Calculated properties

Calculations on hcp thallium metal ((0001)-plane biaxial strain: +1%) with PET-OMAD-S (machine-learned potential) yield a strain-induced change in total energy of 0.758 meV per atom and a mean biaxial stress (tension positive) of 0.415 GPa.

Calculations on a sheet of AgBP2S6 with PBEsol yield a calculated band gap of 1.20 eV.

Calculations on tetragonal YScGa2N4 (P4/mmm) with LDA yield a calculated band gap of 0.00 eV.

With HSE06@PBE, we obtain for hexagonal lanthanum oxysulfide ((11-20)-plane biaxial strain: +2.4%) a calculated minimum direct band gap of 4.587 eV.

Calculations on rhombohedral CdMnSSe (R3m) (under biaxial strain of +2% in the (0001) plane, other dimensions fixed) with PBEsol yield a DOS within ~0.4 eV of E_F of 0.135 states/eV per atom, a maximum local spin moment of 4.196 μ_B, a strain-induced change in total energy of 7.977 meV per atom and a mean biaxial stress (tension positive) of 3.229 GPa.

Experiment gives HfO2 (Fm-3m) a volume of 11.15 Å³/atom (diffraction). With LDA, we obtain for cubic hafnia a volume of 10.4 Å^3/atom.

Calculations on rhombohedral Al5P2As3 (R3m) with r²SCAN yield an electron band mass of 0.32 m₀.

Calculations on rhombohedral Na2Mn3TaO8 (R-3m) with WC (remark: not the ground state; doubtful: it includes the strain energy of another functional's geometry) yield a formation enthalpy of -2.04 eV/atom.

Calculations on tetragonal NdFeCoGe2 (I-4m2) with PBEsol yield a calculated density of 8.386 g/cm3, a mean nearest-neighbor separation of 2.472 angstrom, a lattice parameter a of 3.980 angstrom, a lattice parameter c of 10.11 angstrom and an average Nd-site bond length (16 nearest neighbors) of 3.170 angstrom.

Calculations on orthorhombic La2Ni2Ga3Al (Amm2) ((010)-plane biaxial strain: +1.5%) with PBE yield a volume of 20.8 Å^3/atom.

With rev-vdW-DF2, we obtain for monoclinic Ge3SO6 (P21/m) an average first-shell bond length around the Ge site of 2.114 angstrom.

Calculations on cubic Ca2HfSnO6 (Fm-3m) (under 4.5 GPa) with PBE yield an electron band mass of 0.36 m₀.

Experiment gives SiC (27-layer polytype, R3m) a volume of 10.34 Å³/atom (diffraction). Calculations on 4H-silicon carbide (initially P63mc) with GFN1-xTB (tight binding) yield a volume of 11.3 Å^3/atom.

Calculations on W2GeSiO8 (Pmmm) with PBE yield a volume of 10.4 Å^3/atom.

Calculations on trigonal Ga2PSb (P3m1) with PET-OMAD-S (machine-learned potential) yield a formation enthalpy of -0.19 eV/atom.

Calculations on MnP-type PtGe (Pnma) (+0.8% biaxial strain in the (001) plane) with r²SCAN yield a DOS within ~0.2 eV of E_F of 0.230 states/eV per atom, a strain-induced change in total energy of 1.360 meV per atom and a mean biaxial stress (tension positive) of 1.815 GPa.